YSc2Al2N5 (space group R3m), +1.5% biaxial strain in the (10-10) plane by PBE → average volume per atom 11.2 Å³/atom
ordered Sn0.25Si0.25Ge0.5 (space group P3m1), -2% equibiaxial strain in (0001) by PET-MAD-S 1.6 (machine-learned potential) → average volume per atom 24.3 Å³/atom
MoSi4C5 (space group P3m1), -1.5% [0001] uniaxial strain by GFN1-xTB (tight binding) → average volume per atom 11.7 Å³/atom
L12 ZrIr3 (space group Pm-3m), -0.5% biaxial strain in the (001) plane by MACE-MPA-0 (machine-learned potential) → average volume per atom 15.8 Å³/atom [lab value: unstrained ZrIr3 (Pm-3m): volume 15.29 Å³/atom (diffraction)]
ZrSn3S8 (space group C2/m) by PBE+D3(BJ) → average volume per atom 22.4 Å³/atom
Cu2AgSn (space group Fm-3m), +1.5% equibiaxial strain in (001) by WC → average volume per atom 15.4 Å³/atom
Mn2NiAuSb2 (space group R3m), at p = 8 GPa by PET-OMat-S (machine-learned potential) → average volume per atom 18.2 Å³/atom
YGaN2 (space group I4_1/amd) by PET-OMat-S (machine-learned potential) → average volume per atom 12.7 Å³/atom
TlGaPAs (space group Pmm2), +1% [001] uniaxial strain by LDA → average volume per atom 24.3 Å³/atom
4H-germanium (space group P6_3/mmc), at p = 3 GPa by GFN1-xTB (tight binding) → average volume per atom 23.5 Å³/atom [lab value: Ge (Fd-3m) at ambient pressure: volume 22.63 Å³/atom (298 K, diffraction)]
MoTiAgAl6 (space group P2), at p = 7.5 GPa by CHGNet 0.3.0 (machine-learned potential) → average volume per atom 15.1 Å³/atom
ordered LiTa0.5Nb0.5O3 (space group R3), -2.4% [11-20] uniaxial strain by PET-OMat-S+D3(BJ) (machine-learned potential) → average volume per atom 10.5 Å³/atom